DFT results

Compound & Space group & Case & experiment & Theory & Remark & Result \\
\hline
LaAuSbBi & Pmm2 & - & - & PET-OMAD-S (machine-learned potential) & - & Voigt–Reuss–Hill shear modulus 26.23 GPa; aggregate Young's modulus Y (VRH) 69.56 GPa; Poisson's ratio (Voigt–Reuss–Hill average) 0.326; longitudinal sound velocity v_l (polycrystalline) 3.096 km s⁻¹; transverse elastic wave velocity in the polycrystal 1.573 km s⁻¹; θ_D^el 176.9 K \\
tetragonal Ba2YFe3O8 & P4/mmm & - & ordered moment 3.8 μB (for Fe, 10 K, neutron diffraction) & r2SCAN & - & DOS within ~0.4 eV of E_F 0.190 states/eV per atom; spin polarisation near the Fermi level -57.83 %; maximum local spin moment 4.040 μ_B \\
tetragonal Sr3Ge2O7 & I4/mmm & - & - & r2SCAN & - & E_f -2.62 eV/atom \\
monoclinic NbMoCo & P2/m & - & - & RPA@r2SCAN & doubtful: it includes the strain energy of another functional's geometry & energy relative to the I4mm ordering 62.99 meV per atom \\
monoclinic MgSiN2 (magnesium silicon nitride) & Cm & lattice fixed to that of MgGeN2 & unstrained MgSiN2 (Pna21): band gap 5.6 eV (X-ray emission and absorption) & HSE06 & - & computed bandgap 3.42 eV \\
trigonal TiRuPd2Si5 & P3m1 & - & - & r2SCAN & - & computed bandgap 0.00 eV \\
rhombohedral ZnTe (zinc telluride) & R3m & - & ZnTe (zincblende, F-43m): hole mass 0.68 m_e (300 K) & LDA & - & harmonic mean of the directional hole effective masses 0.218 m0 \\
trigonal Pb5HgSe3Te3 & P3m1 & - & - & HSE06 & - & crystal density 8.249 g cm⁻³; mean NN distance 3.036 Å; cell parameter a 4.447 Å; c 21.81 Å; ⟨d⟩ from the Hg site to its 6 NNs 3.030 Å \\
H4CuO2Cl2 & Pmna & at 2.5 GPa & - & r2SCAN+rVV10 & doubtful & conduction-band effective mass 2.26 m0 \\
delafossite InAgO2 & R-3m & [1-100]–[11-20] shear strain: +1.12% & - & PBEsol & - & strain energy E_s 0.282 meV per atom; shear stress 0.543 GPa \\
tetragonal Li5PTe & P4/mmm & - & - & r2SCAN & - & θ_D^el 424.5 K \\
U2OsC2 & I4/mmm & +3.6% biaxial strain in the (001) plane & - & LDA & - & atomic volume 14.9 A^3/atom \\
hexagonal Mo2Ir3Ni3 & P-6m2 & - & - & PET-OMat-S (machine-learned potential) & - & atomic volume 13.4 A^3/atom \\
rhombohedral MgSc2SiSe6 & R-3 & - & - & PBEsol & - & harmonic mean of the directional hole effective masses 0.189 m0 \\
Fe7Rh3PdNi3 & P4mm & - & - & PET-OMat-S (machine-learned potential) & - & K_0 151 GPa \\
Zr3AlS & Cmcm & - & - & r2SCAN & - & cell parameter a 3.527 Å; unit-cell edge length b 12.13 Å; c 9.426 Å; crystal density 5.478 g cm⁻³; mean NN distance 2.572 Å \\
orthorhombic PtSeO4 & Cmcm & at 7.5 gigapascals & - & HSE06 & - & cell parameter a 6.373 Å; unit-cell edge length b 6.581 Å; c 6.364 Å; crystal density 8.412 g cm⁻³; mean NN distance 1.840 Å; minimum first-shell distance around O 1.688 Å \\
hexagonal CsFeI3 & P6_3/mmc & ferromagnetic (0001) planes stacked antiferromagnetically & - & WC & - & magnetic moment 0.00 μB per atom \\
Cu4Zn2SiGeS8 & Amm2 & - & - & LAK & doubtful: it includes the strain energy of another functional's geometry & E_f -0.70 eV/atom \\
Fe9Al8In4 & P1 & +2.25% biaxial strain in the (100) plane, other dimensions held & - & PBEsol & - & mean NN distance 2.499 Å; minimum first-shell distance around In 2.577 Å; distance from indium to the furthest atom in its first coordination sphere 3.344 Å \\
cubic CuMn2O4 (copper manganite) & Fd-3m & ferromagnetic alignment & - & MS2 & - & DOS within ~0.4 eV of E_F 0.361 states/eV per atom; spin polarisation near the Fermi level -99.00 %; maximum local spin moment 2.250 μ_B \\
tetragonal LuInOSe2 & P4/nmm & - & - & r2SCAN+SOC & doubtful & conduction-band effective mass 0.17 m0 \\
hexagonal CdZnSSe & P6_3mc & (10-10) plane strained biaxially by -2% & - & PBEsol & - & atomic volume 23.0 A^3/atom \\
magnesium metasilicate post-perovskite & - & - & MgSiO3 (Pbca): volume 10.42 Å³/atom (diffraction) & r2SCAN & - & atomic volume 8.1 A^3/atom \\
rhombohedral Li2MgZnN2 & R3m & - & - & PBEsol & - & K_0 112 GPa \\
NaLa2TaO6 & P21/c & +2.4% biaxial strain in the (100) plane & - & optB88-vdW & - & computed bandgap 3.95 eV \\
rhombohedral Y5Ti3N8 & R-3m & uniaxially strained by +1.6% along [1-100] & - & N12 & - & DOS within ~0.4 eV of E_F 0.287 states/eV per atom; strain energy E_s 3.010 meV per atom; uniaxial stress (+ tensile, − compressive) 5.140 GPa \\
GdRu2GeC & Cmcm & - & - & PET-OMat-S (machine-learned potential) & - & E_f -0.47 eV/atom \\
tetragonal Sc4BSb2 & I4/mmm & (100) plane strained biaxially by -2% & - & N12 & - & DOS within ~0.2 eV of E_F 0.665 states/eV per atom; strain energy E_s 11.95 meV per atom; direction-averaged in-plane stress σ_ip (positive for tension) -4.667 GPa \\
rhombohedral Sr3BiO6 & R-3 & uniaxially strained by -0.5% along [0001] & - & OFR2 & doubtful: the average over energy may be far from the value at the Fermi level itself, and can even change the other way & DOS within ~0.2 eV of E_F 1.234 states/eV per atom \\
triclinic Co2Cu2NiAl5 & P-1 & - & - & r2SCAN+rVV10 & doubtful: it includes the strain energy of another functional's geometry & E_f -0.42 eV/atom \\
rhombohedral RbIBr2 (rubidium dibromoiodate) & R-3m & - & - & HSE06 & - & computed smallest valence-to-conduction band gap at the same k-point 3.277 eV \\